TiCo8 (I4/mmm), -2.4% uniaxial strain along [001] / PBEsol+DMFT / largest lasting magnetic moment of any d shell in the paramagnetic regime: 0.547 Bohr magnetons / largest instantaneous d-shell magnetic moment: 1.609 Bohr magnetons / mass enhancement m*/m: 1.867
Nb2Ru5Ir (#47) / PET-OMat-S (machine-learned potential) / formation enthalpy: -0.20 eV/atom
Ag4In4Se5S3 (#1) / hybrid DFT (HSE06) / lattice parameter a: 6.929 Å / cell length b: 7.280 Å / c lattice constant: 8.541 Å / mass per unit volume: 5.326 g/cm3 / mean NN distance: 2.537 Å / minimum first-shell coordination distance d_min of S: 2.475 Å
C6H10Br2HgN2S4 (#2) / r²SCAN+D3(BJ) / volume: 13.9 A^3/atom [measured: volume = 14.02 Å³/atom (293 K, diffraction)]
La3Cu3Sb4 (#220), biaxial ε_∥ = +0.75%, (110) plane / PET-OMat-S (machine-learned potential) / volume: 24.4 A^3/atom
CuZnHgBS4 (#82) / DFT-PBEsol / formation enthalpy: -0.45 eV/atom
CaGe3Te4 (#6) / hybrid DFT (HSE06) / ⟨d_NN⟩ (Ca site, 8-fold coordination): 3.300 Å
PbTiO3 (#38) / MACE-MPA-0 (machine-learned potential) / formation enthalpy: -2.46 eV/atom [measured: PbTiO3 (macedonite, P4mm): formation enthalpy = -1198.7 kJ/mol (298.15 K)]
ScCoGa5 (P4/mmm) / DFT (LDA) / formation enthalpy: -0.53 eV/atom
Cd2SnZn2Te5 (#1), Cm configuration, 37% heteroatomic pairs / hybrid DFT (HSE06) (remark: doubtful: the cells may differ in a second way, such as a distortion that only some of them made, so their differences needn't come from the stated change) / theoretical electronic band gap: 1.45 eV
CsRbPdC2 (#156) / DFT (LDA) / hole effective mass (harmonic mean over directions): 0.563 m_0
La2SnBr2 (#166) / r²SCAN+rVV10 / theoretical electronic band gap: 0.39 eV